Computed values

1. C₂CrNb₃ (space group Cm, #8), on the lattice of Nb3WC2: DFT (PBEsol) average nearest-neighbor distance ⟨d_NN⟩ 2.100 angstrom, average distance from the Cr site to its 3 nearest neighbors 2.026 angstrom
2. Ge₃O₈Sn (space group Immm, #71), +1.6% uniaxial strain along [010], other dimensions held: rigid-ion Morse (force field) E_strained − E_unstrained 3.667 meV/atom, uniaxial tensile stress (negative in compression) 7.123 GPa
3. NbOS₅TaTl₂ (space group Pmmm, #47), at 3 GPa: SCAN (remark: doubtful) N(E_F) 0.172 states/eV per atom
4. Ta3VS10 (space group Pm): PET-MAD-S 1.6 (machine-learned potential) (remark: doubtful: it relaxed to a cell whose proportions differ from the given one's by over 8%) lowest zone-centre optic mode frequency (negative when imaginary) 24.89 cm-1
5. AlGaS₃ (space group R3̄, #148): PBE+D3(BJ) directional harmonic mean hole mass ⟨1/m_h*⟩⁻¹ 0.645 m0
6. BaF₆Sn (space group R3̄, #148), +1.5% biaxial strain in the (0001) plane: mBJ m_e* 0.96 m0
7. Co₄NbTi (space group R3̄m, #166): DFT (PBEsol) D(E) averaged from about 0.4 eV below to about 0.4 eV above E_F 1.415 states/eV per atom
8. AlC₂Cr₄Ga (space group P6̄m2, #187), +1% biaxial strain in the (0001) plane, other dimensions held: DFT (PBE) average nearest-neighbor distance ⟨d_NN⟩ 2.147 angstrom, minimum distance from Al to its nearest neighbors 2.689 angstrom, largest Al–ligand distance in the first coordination shell 2.881 angstrom
9. cubic O₃SrV, spins alternating (001) planes: DFT (PBEsol) volume 11.1 Å³ per atom; vs measured: O3SrV (Pm-3m): volume 11.32 Å³/atom (diffraction)
10. CdS₄TeZn₄ (space group R3m, #160): DFT (PBE) volume 23.1 Å³ per atom
11. In4NAsSb2 (space group R3m): MACE-MPA-0 (machine-learned potential) (remark: without LO-TO splitting) highest-frequency Γ mode without LO–TO splitting 488 cm-1
12. Pb3S2Se (space group I4/mmm), +1% biaxial strain in the (001) plane: DFT-LDA volume 25.8 Å³ per atom
13. CdI₂, 2D form: r2SCAN meta-GGA EA 3.77 eV
14. AlC₂GeTi₄ (space group P6̄m2, #187): DFT-LDA a 3.025 angstrom, lattice parameter c 13.12 angstrom, calculated density 5.031 g/cm^3, average nearest-neighbor distance ⟨d_NN⟩ 2.253 angstrom
15. CaSi₂ (space group Fm3̄m, #225): vdW-DF D(E) averaged from about 0.2 eV below to about 0.2 eV above E_F 0.490 states/eV per atom, energy relative to the R3̄m phase 810.8 meV/atom
16. As₂MnPb (space group R3m, #160), at 4 GPa: DFT (PBE) magnetic moment per atom 0.89 μ_B/atom
17. P, sheet, +1.6% biaxial strain in its plane: DFT (PBE) EA 4.01 eV
18. K2CuClBr2 (space group P3m1): DFT (PBE) volume 28.9 Å³ per atom
19. Hf₃S₈Zr (space group P4̄2m, #111): DFT (PBEsol) calculated band-gap energy 0.75 eV
20. Mo₂SSe₃ (space group P3m1, #156): optB88-vdW volume 20.6 Å³ per atom
21. Pb₃Si (space group R3m, #160): SCAN calculated band-gap energy 0.00 eV
22. NbTi3O8 (space group P2/m): LAK (remark: doubtful) D(E) averaged from about 0.4 eV below to about 0.4 eV above E_F 0.308 states/eV per atom
23. Mg₃S₈Zn₅ (space group Pm, #6): PET-OMAD-S (machine-learned potential) volume 20.4 Å³ per atom
24. SnHfO3 (space group Pm-3m), at 12 GPa: DFT (PBEsol) volume 13.0 Å³ per atom
25. LiNO₃ (space group R3̄c, #167): DFT (PBEsol) volume 9.4 Å³ per atom
26. WC-type CTa: DFT (PBEsol) (remark: without LO-TO splitting) highest-frequency Γ mode without LO–TO splitting 520 cm-1
27. W2Mo2Te5SSe2 (space group Cm), -2.4% biaxial strain in the (100) plane: rVV10 volume 23.5 Å³ per atom
28. 2H delafossite AgCoO₂, +2.25% biaxial strain in the (0001) plane: DFT (PBEsol) (remark: without LO-TO splitting) highest-frequency Γ mode without LO–TO splitting 643 cm-1
29. GaIn₅P₆ (space group P3m1, #156): DFT (PBEsol) calculated band-gap energy 0.46 eV
30. Sn4S7Se (space group Cm), -2% uniaxial strain along [001]: PBE+D3(BJ) largest Se–ligand distance in the first coordination shell 2.694 angstrom, mean strain normal to the load axis 0.582 %
31. CsK₂Mn₂O₄ (space group Fddd, #70): r2SCAN meta-GGA maximum atom-resolved spin moment 4.150 Bohr magnetons
32. FeS₆Ta₃ (space group P6₃22, #182), spins ferromagnetic: PW91 calculated band-gap energy 0.00 eV; vs measured: FeS6Ta3 (P6322): band gap 0 eV (metallic, no gap)